First-principles data

DFT-PBEsol predicts that the zinc cadmium tin oxide ZnCdSn2O6 (R3) has a V/N of 12.2 Å³/atom.

PBE+D3(BJ) predicts that Ga1 In1 S1 Se1 (R3m) has a V/N of 25.2 Å³/atom.

SevenNet-l3i5 (machine-learned potential) predicts that rutile SnO2 (P42/mnm) has a V/N of 12.6 Å³/atom. In the lab, SnO2 (P42/mnm) shows a volume of 11.92 Å³/atom (diffraction).

MACE-MPA-0 (machine-learned potential) gives BaAlSiH (P3m1) a V/N of 20.9 Å³/atom.

SevenNet-0 (machine-learned potential) predicts that LaNi2Si (R-3m) has a V/N of 17.5 Å³/atom. In experiments on LaNi2Si (R-3m), the volume is 17.63 Å³/atom (293 K, diffraction).

DFT (LDA) gives Hf1 O6 Pb1 Sr1 Ti1 (I-4) a V/N of 12.4 Å³/atom.

PET-OMat-S (machine-learned potential) predicts that rock-salt TaC (Fm-3m) has a V/N of 11.2 Å³/atom. Measurements on it find a volume of 11.04 Å³/atom (diffraction).

PET-MAD-S 1.6 (machine-learned potential) predicts that the vanadium molybdenum nitride VMoN2 (P-6m2) has a V/N of 9.3 Å³/atom.

r²SCAN+SOC predicts that Ge1 Si5 Sn4 (P1) has a V/N of 25.7 Å³/atom.

PBE+D3(BJ) predicts that the tungsten molybdenum selenide WMoSe4 (Pmmn) has a V/N of 19.7 Å³/atom.

MACE-MPA-0 (machine-learned potential) predicts that the sodium lithium niobium oxide NaLiNb2O6 (R3) has a V/N of 12.6 Å³/atom.

PET-OMat-S (machine-learned potential) gives germanium(IV) sulfide-II a V/N of 25.6 Å³/atom. Experimentally, it has a volume of 22.88 Å³/atom (diffraction).

GFN1-xTB (tight binding) gives Ge3 Si5 (P-43m) a V/N of 22.8 Å³/atom.

rigid-ion Morse (force field) gives monoclinic zirconium oxide (P21/c) a V/N of 11.8 Å³/atom. As measured, ZrO2 (P21/c) has a volume of 11.74 Å³/atom (diffraction).

vdW-DF-C09 predicts that Sr2ZrTiO6 (P4mm) has a V/N of 13.1 Å³/atom.

DFT-PBEsol gives AlGa3F12 (Im-3m) a V/N of 13.5 Å³/atom.

DFT-PBEsol predicts that C1 N1 Ti2 (Pmmn) has a V/N of 9.6 Å³/atom.

MACE-MPA-0 (machine-learned potential) gives C1 Ge1 Sn2 (R3m) a V/N of 22.2 Å³/atom.

PET-OMat-S (machine-learned potential) gives Ti2NbN3 (I4/mmm) a V/N of 10.2 Å³/atom.

DFT-PBE gives the potassium palladium telluride K2Pd3Te4 (Fddd) a V/N of 31.3 Å³/atom.

DFT (r2SCAN) predicts that TiAl (P4/nmm) has a V/N of 16.3 Å³/atom.

MACE-MPA-0 (machine-learned potential) gives the tantalum niobium nitride TaNbN (P4/nmm) a V/N of 13.2 Å³/atom.

DFT (LDA) gives BaFe2S4 (I4/m) a V/N of 18.6 Å³/atom.

SevenNet-l3i5 (machine-learned potential) gives Sn2SiGe3 (Cm) a V/N of 26.5 Å³/atom.

vdW-DF-C09 predicts that 2H-tantalum(IV) sulfide has a V/N of 18.4 Å³/atom. In the lab, it shows a volume of 19.18 Å³/atom (diffraction).

PBE+D3(BJ) gives Ge3 S7 Se1 Sn1 (P3m1) a V/N of 20.4 Å³/atom.

DFT (r2SCAN) predicts that Hf3Rh3SiGe2 (P-6) has a V/N of 16.2 Å³/atom.

DFT-PBE gives orthorhombic tridymite (silicon dioxide) (C2221) a V/N of 15.7 Å³/atom. As measured, SiO2 (C2221) has a volume of 15.08 Å³/atom (diffraction).

MACE-MPA-0 (machine-learned potential) gives Br1 Na1 O3 (P213) a V/N of 16.0 Å³/atom. In experiments on Br1 Na1 O3 (P213), the volume is 15.09 Å³/atom (diffraction).

MACE-MPA-0 (machine-learned potential) predicts that Ge2 Se1 Sn1 Te2 (P3m1) has a V/N of 28.7 Å³/atom.

DFT-PBEsol gives Al1 B1 In2 Sb4 (Pmm2) a V/N of 29.0 Å³/atom.

PET-MAD-S 1.6 (machine-learned potential) predicts that iridium(IV) sulfide (IrS2) (Pa-3) has a V/N of 15.6 Å³/atom. When IrS2 (Pnma) is measured, the volume is 16.54 Å³/atom (diffraction).